| Crystal | Space group | Case | Method | Remark | Result | experimental value |
|---|---|---|---|---|---|---|
| rhombohedral gallium aluminum phosphide (GaAlP2) | R3m, no. 160 | (11-20) facet, 7.7 Å thick layer | MS2 | doubtful: it includes the strain energy of another functional's geometry | γ_surf 1.0 J m⁻² | - |
| L12 TiZn3 | Pm-3m, no. 221 | - | revPBE | - | heat of formation -0.2 eV/atom | - |
| In2Ga2AlP5 | R3m | - | DFT-PBEsol | doubtful | static dielectric constant ε0 13 | - |
| monoclinic In4AsPSb2 | Pm, no. 6 | - | DFT-PBEsol | - | mixing energy relative to In2AsSb and In2PSb in the P3m1 structure -0.085 meV/atom | - |
| rammelsbergite (NiAs2) | Pnnm | (010) surface, 11.5 Å film | DFT-PBEsol | - | γ_surf 1.2 J m⁻² | - |
| tetragonal intermetallic BaCu3Ga4 | P4/mmm, no. 123 | - | DFT-PBE | - | lattice constant a 4.340 Å; lattice constant c 8.277 Å | - |
| rhombohedral GaBP2 | R3m, no. 160 | gallium-site zinc (ZnGa), biaxially strained by +1% in the (0001) plane ({111} in cubic notation), substituted fraction 1/7 | DFT (LDA) | doubtful: it includes the strain energy of another functional's geometry | ΔE_sub 0.5 eV | - |
| niccolite (NiAs) | - | - | optB88-vdW | - | electronic density of states near the Fermi level (within about 0.2 eV) 0.586 states/eV per atom | - |
| matlockite-type BaFCl | P4/nmm, no. 129 | neutral missing barium atom (VBa), calculated in a cell of 24 atoms | DFT (r2SCAN) | - | net μ_spin per cell 2.001 μB; maximum spin magnetic moment on a single atom 0.266 μB | - |
| rhombohedral titanium niobium carbide (TiNbC2) | R-3m, no. 166 | (11-20) facet, 7.7 Å thick layer | DFT-PBE | - | work function φ 3.8 eV | - |
| Sm-type Li | - | neutral vacancy (VLi) (site 1 of 2), 48 atoms per supercell, pure elements as reference | LAK | doubtful: it includes the strain energy of another functional's geometry | energy of formation 0.7 eV | - |
| GeC | - | freestanding sheet | PBE+SOC | - | ionization energy 4.8 eV | - |
| orthorhombic SnGeO4 | Cmmm, no. 65 | neutral missing germanium atom (VGe), calculated in a cell of 24 atoms | DFT-PBEsol | - | mean outward displacement of first-shell atoms from the defect site 0.143 Å; max. displacement of host atoms 0.244 Å | - |
| rhombohedral intermetallic RuCuAl4 | R-3m, no. 166 | - | revPBE | - | electronic density of states near the Fermi level (within about 0.2 eV) 0.381 states/eV per atom | - |
| zinc-blende InSb | - | (110) facet, 13.7 Å thick layer | DFT (LDA) | - | calculated bandgap 0.5 eV | bulk InSb (F-43m): band gap = 0.16 eV |
| hexagonal hafnium sulfide (Hf2S) | P63/mmc, no. 194 | sulfur-site nitrogen (NS), sublattice concentration 1/8 | DFT-PBE | - | lattice constant a 3.367 Å; lattice constant c 11.63 Å; average nearest-neighbor distance at the 6-coordinate dopant site 2.440 Å; change in cell volume per atom -2.236 % | - |
| trigonal Bi5SbSe3Te3 | P3m1, no. 156 | - | DFT (LDA) | - | heat of formation -0.2 eV/atom | - |
| Hf7TiC4N4 | Pmm2 | neutral N interstitial, 32-atom cell | r2SCAN+rVV10 | - | electronic density of states near the Fermi level (within about 0.4 eV) 0.216 states/eV per atom | - |
| rhombohedral HgZnSeTe | R3m, no. 160 | zinc-site gallium (GaZn), sublattice concentration 1/7 | DFT-PBE | doubtful: the moment doesn't fit the electron count, so bands are partly filled on this k-mesh | net μ_spin per cell 0.774 μB; maximum spin magnetic moment on a single atom 0.149 μB | - |
| orthorhombic intermetallic Ni2CuAl | Pmm2, no. 25 | (110) facet, 4.2 Å thick layer | DFT (r2SCAN) | - | calculated bandgap 0.0 eV | - |
| α-Ta2C | - | (10-10) facet, 16.1 Å thick layer | DFT (r2SCAN) | - | work function φ 3.7 eV | - |
| trigonal NbSi2C3 | P3m1, no. 156 | (11-20) facet, 9.4 Å thick layer | DFT-PBEsol | - | γ_surf 2.1 J m⁻² | - |
| monoclinic GaAl4As4Sb | Cm, no. 8 | neutral missing aluminum atom (VAl) (site 2 of 4), calculated in a cell of 30 atoms | PBEsol+D3 | doubtful | net μ_spin per cell 0.274 μB; maximum spin magnetic moment on a single atom 0.032 μB | - |
| ZrV2 | I41/amd | Hf substituting for Zr, under -1.2% of biaxial strain in the (001) plane, 1 in 8 | BLYP | doubtful: it includes the strain energy of another functional's geometry | ΔE_sub -0.1 eV | - |
| strontium lead chloride (SrPbCl4) | - | (11-20)-cut slab, ~8 Å thick ({110} of the parent cubic lattice) | DFT (r2SCAN) | - | ionization energy 6.6 eV | - |
| GeSi3H | - | sheet, with Br for the outermost H | DFT-PBE | - | conduction band minimum below the vacuum level 4.8 eV | - |
| Sc4AlN5 | C2/m | (110) surface, 8.8 Å film | DFT-PBEsol | - | γ_surf 2.9 J m⁻² | - |
| ZnGeO3 | C2/c | - | DFT-PBEsol | - | heat of formation -1.6 eV/atom | - |
| trigonal TaSi3C2Ge2 | P3m1, no. 156 | (11-20) facet, 8.4 Å thick layer | DFT-PBEsol | - | work function φ 4.6 eV | - |
| intermetallic Ni3Fe | - | (111)-cut slab, approx. thickness 8 Å, Pt instead of the outermost Ni | revPBE | - | electronic density of states near the Fermi level (within about 0.2 eV) 0.764 states/eV per atom; maximum spin magnetic moment on a single atom 2.955 μB | - |
| tetragonal hafnium zirconium oxide (HfZrO4) | I-4m2, no. 119 | - | DFT-PBE | - | lattice constant a 4.018 Å; lattice constant c 10.68 Å; density 6.428 g/cm^3; mean distance to the closest neighbouring atom 2.075 Å; minimum nearest-neighbour distance 2.070 Å | - |
| hexagonal barium silicide (BaSi2) | P6/mmm, no. 191 | - | DFT-PBE | doubtful: it includes the strain energy of another functional's geometry | heat of formation -0.4 eV/atom | BaSi2 (Pnma): formation enthalpy = -140 kJ/mol, or -0.484 eV/atom (powder, Knudsen effusion vapour pressures) |